Computed values

When BaTiO3 (P4mm) is measured, the smallest direct gap is 3.05 eV (tetragonal, single crystal, 298 K, from k^2 extrapolation, optical absorption edge) and the band gap is 3.2 eV. GW (G0W0@r2SCAN) predicts that tetragonal BaTiO3 in P4mm has a calculated least direct gap of 4.00 eV, a quasiparticle weight at valence top of 0.73, a quasiparticle weight at conduction bottom of 0.75, a calculated band gap with spin-orbit coupling of 3.51 eV and a calculated least direct gap with spin-orbit coupling of 3.97 eV.

r²SCAN predicts that Ba12Pd5In in Immm has a net moment of 0.08 μB/atom.

r2SCAN shifted to the HSE06 gap gives Rb2K4Zn2O5 in C2/m a refractive index at long wavelengths of 1.71, an electronic permittivity of 2.94, a refractive index at 589 nm of 1.77, a birefringence at long wavelengths of 0.072, a birefringence at 589 nm of 0.104 and a Abbe number of 15.

r²SCAN gives Hf5Si4 in P63/mcm a states at the Fermi level of 0.36 per eV per atom.

r²SCAN predicts that K2Ac2Zr3O10 in I4/mmm has a distance to the next valence band of 0.00 eV.

HSE06 gives MnAs2Te4 in C2/m a calculated least direct gap of 1.05 eV and a calculated band gap with spin-orbit coupling of 0.83 eV.

r²SCAN predicts that Ba6RhPdAu2 in R3 (remark: metallic, and in good metals electrons carry most of the heat) has a bulk over shear modulus of 2.60, a longitudinal sound speed of 2.45 km/s, a transverse sound speed of 1.24 km/s, a mean sound speed of 1.38 km/s, a Debye temperature of 120 K and a minimum lattice thermal conductivity of 0.23 W/(m K).

r²SCAN predicts that BaMg2Ag in Cmcm has a mean Bader charge (Ba) of 1.07 e, a mean Bader charge (Mg) of 0.78 e and a mean Bader charge (Ag) of -2.63 e.

r²SCAN predicts that Cr2AsP in Pmmn has an electrons per atom (filled shells, Cr 3d) of 5.0, a band centre from the Fermi level (filled shells, Cr 3d) of -2.80 eV, an electrons per atom (filled shells, As 4s) of 1.6, a band centre from the Fermi level (filled shells, As 4s) of -11.63 eV, an electrons per atom (filled shells, As 4p) of 3.8 and a band centre from the Fermi level (filled shells, As 4p) of -3.71 eV.

r²SCAN gives GdCoAl4Si2 in P4/mmm a resistivity times mean free path along worst axis of 32.3 ×10⁻¹⁶ Ω m².

r2SCAN+rVV10 shifted to the HSE06 gap predicts that C7H10FO7PS in P-1 has a refractive index at 589 nm (at 19° from c) of 1.56, a refractive index at 589 nm (at 28° from b) of 1.77 and a refractive index at 589 nm (at 20° from a) of 1.79.

r²SCAN predicts that Y4Al2P in C2/m has a site moments (Al) of -0.03 μB.

r2SCAN+rVV10 predicts that PaPuCl5 in P21/m has an electrons per atom (filled shells, Pa 6d) of 1.8, a band centre from the valence band top (filled shells, Pa 6d) of -4.98 eV, an electrons per atom (filled shells, Pa 5f) of 2.0, a band centre from the valence band top (filled shells, Pa 5f) of -0.92 eV, an electrons per atom (filled shells, Pu 6d) of 1.4 and an electrons per atom (filled shells, Pu 5f) of 5.5.

r²SCAN gives Ca4IrZn3 in Pmm2 a calculated band gap of 0.00 eV.

r²SCAN predicts that V5MnRu6 in Cmmm has a states at the Fermi level of 0.80 per eV per atom.

r²SCAN gives NbAu3Zn2 in P4/mmm an electrons per atom (filled shells, Nb 4d) of 4.4, a band centre from the Fermi level (filled shells, Nb 4d) of -2.26 eV, an electrons per atom (filled shells, Au 5d) of 9.7, a band centre from the Fermi level (filled shells, Au 5d) of -5.15 eV, an electrons per atom (filled shells, Zn 3d) of 10 and a band centre from the Fermi level (filled shells, Zn 3d) of -7.84 eV.

r²SCAN predicts that Mg3Pt4Sn in I4/mmm (remark: metallic, and in good metals electrons carry most of the heat) has a bulk over shear modulus of 2.25, a longitudinal sound speed of 4.31 km/s, a transverse sound speed of 2.28 km/s, a mean sound speed of 2.55 km/s, a Debye temperature of 300 K and a minimum lattice thermal conductivity of 0.77 W/(m K).

r2SCAN+rVV10 predicts that BiAsSe in Pnma has an elastic constant (C11) of 50.9 GPa, an elastic constant (C12) of 31.8 GPa, an elastic constant (C13) of 11.9 GPa, an elastic constant (C22) of 110 GPa, an elastic constant (C23) of 16.5 GPa and an elastic constant (C33) of 58.4 GPa.

r2SCAN+rVV10 predicts that CsRbTl2Cl8 in I-4 has an electrons per atom (filled shells, Tl 6p) of 1.3, an electrons per atom (filled shells, Cl 3p) of 5.5 and a band centre from the valence band top (filled shells, Cl 3p) of -0.83 eV.

r2SCAN+rVV10 predicts that Ba2SrPbS4 in Imma has a volume of 29.6 Å³/atom.

r²SCAN predicts that La2Zn2Al in C2/m has a permittivity at 633 nm (ε1) of -3.3 and a permittivity at 633 nm (ε2) of 24.

r2SCAN+rVV10 shifted to the HSE06 gap predicts that NaCu2ThCl8 in P-1 has a refractive index at long wavelengths of 2.02, an electronic permittivity of 4.08, a refractive index at 589 nm of 1.78, a birefringence at long wavelengths of 0.514, a birefringence at 589 nm of 0.228 and an onset of direct absorption at 1 per μm of 1.05 eV.

r²SCAN predicts that SrDy2Al2O7 in I4/mmm has a mean electron mass of 0.59 m_e.

r²SCAN predicts that Ra4SrH10 in R-3m has a mean Bader charge (Ra) of 1.50 e, a mean Bader charge (Sr) of 1.56 e and a mean Bader charge (H) of -0.75 e.